First-principles data

At the DFT (PBEsol) level, NaLiAs2Se4 (Cm) shows a calculated bandgap of 0.5 eV. According to r2SCAN+SOC, ordered Ta₀.₂₅Nb₀.₇₅P (R3̄m) has a density of states N(E) averaged over approximately EF ± 0.2 eV of 0.722 states/eV per atom. According to DFT (PBEsol), Ru₂RhCo (Pmm2) (under biaxial strain of +1% in the (001) plane) has a density of states N(E) averaged over approximately EF ± 0.4 eV of 1.208 states/eV per atom, a maximum spin magnetic moment on a single atom of 1.176 μB, an E_strain of 4.592 meV/atom and a mean in-plane stress (negative in compression) of 5.832 GPa. According to HSE06@PBE, InGa₂AlO₆ (R3) (-0.75% strain applied along the [11̄00] axis) has a calculated minimum direct energy gap of 4.825 eV. At the WC level, CoPdGeSi (Pmm2) (using the CoNiGeSi cell parameters) shows a calculated bandgap of 0.0 eV. According to DFT (LDA), CsPbBr3 (Amm2) (+2.4% uniaxial strain along [010]) has a calculated minimum direct energy gap of 1.628 eV. At the DFT (PBEsol) level, a 2D form of ordered AlSe₀.₅S₀.₅ shows a mean 2D Young's modulus of 75.73 N/m. At the PET-MAD-S 1.6 (machine-learned potential) level, a sheet of Sn2PtS4Se2 (-0.8% biaxial strain in its plane) shows an E_strain of 1.497 meV/atom and a mean in-plane 2D stress (positive = tensile) of -0.769 N/m. At the DFT (r2SCAN) level, a 2D form of MoSeTe (remark: doubtful) shows a conduction band minimum below the vacuum level of 4.1 eV. At the DFT (r2SCAN) level, MgGeO₂ (P4/nmm) (remark: doubtful: it includes the strain energy of another functional's geometry) shows a formation energy of -1.8 eV/atom. According to SevenNet-0+D3(BJ) (machine-learned potential), B₂NP (Cm) (+1.2% strain applied along the [001] axis) has an E_strain of 1.061 meV/atom and a uniaxial stress σ (positive in tension) of 3.050 GPa. At the DFT (r2SCAN) level, ordered Si₀.₅Ge₀.₅ (Cm) (under biaxial strain of +1.6% in the (010) plane) shows a calculated minimum direct energy gap of 1.260 eV. According to MACE-MPA-0 (machine-learned potential), CoPtNi₆Si₄ (Pm) has an atomic volume of 11 Å3/atom. As measured, SrCu5 (P6/mmm) has a volume of 16.21 Å³/atom (diffraction). According to DFT (LDA), CaCu5-type SrCu5 (P6/mmm) has an atomic volume of 15 Å3/atom. According to DFT (PBEsol), K5NaS3 (P-62m) has a conduction-band effective mass of 0.30 m_0. At the DFT (PBEsol) level, YLuO₃ (R3c) shows a calculated bandgap of 4.2 eV.